Calculated properties

According to PBEsol, β-NaS (-0.5% biaxial strain parallel to (0001)) (remark: without LO-TO splitting) has a highest Γ-point phonon frequency of 441 cm-1. Experimentally, unstrained NaS (P63/mmc) has a highest zone-centre phonon of 450 cm⁻¹ (powder, Raman).
At the SevenNet-l3i5 (machine-learned potential) level, NiAs-type MnSe ((0001) in-plane biaxial strain of +3%, no out-of-plane cell relaxation) (remark: without LO-TO splitting) shows a highest Γ-point phonon frequency of 195 cm-1.
At the GFN1-xTB (tight binding) level, zinc-blende GaN (P = 1.5 GPa) (remark: without LO-TO splitting) shows a highest Γ-point phonon frequency of 419 cm-1. When GaN (F-43m) at ambient pressure is measured, the highest zone-centre phonon is 552 cm⁻¹.
According to PET-MAD-S 1.6 (machine-learned potential), GaTlPAs (Pmm2, #25) (remark: without LO-TO splitting) has a highest Γ-point phonon frequency of 307 cm-1.
At the PET-OMat-S (machine-learned potential) level, Ni$_{3}$Ir$_{3}$GeSi$_{2}$ (P$\bar{6}$, #174) (remark: without LO-TO splitting) shows a highest Γ-point phonon frequency of 393 cm-1.
According to PBEsol, anti-K2NiF4-type Sr$_{4}$Sb$_{2}$O (remark: without LO-TO splitting) has a highest Γ-point phonon frequency of 301 cm-1.
According to PBE, a free-standing 2D crystal of WS$_{2}$ (remark: without LO-TO splitting) has a highest Γ-point phonon frequency of 428 cm-1.
At the MEAM (force field) level, rock-salt TiN (Fm-3m) (+2.4% biaxial strain in the (001) plane) (remark: without LO-TO splitting) shows a highest Γ-point phonon frequency of 523 cm-1.
At the LDA level, hcp Ir (P6$_{3}$/mmc, #194) (P = 5 GPa) (remark: without LO-TO splitting) shows a highest Γ-point phonon frequency of 217 cm-1.
According to Stillinger-Weber (force field), Zn6SeS2Te3 (P31m) (+1.6% biaxial strain in the (0001) plane) (remark: without LO-TO splitting) has a highest Γ-point phonon frequency of 401 cm-1.
At the MACE-MPA-0 (machine-learned potential) level, Sn$_{5}$C$_{3}$Ge$_{2}$ (R3m, #160) (remark: without LO-TO splitting) shows a highest Γ-point phonon frequency of 819 cm-1.
At the GFN1-xTB (tight binding) level, zinc-blende AlP (F$\bar{4}$3m, #216) (-1.6% biaxial strain parallel to (001)) (remark: without LO-TO splitting) shows a highest Γ-point phonon frequency of 380 cm-1. In experiments on unstrained AlP (zincblende, F-43m), the zone-centre TO phonon is 439.4 cm⁻¹ (single crystal).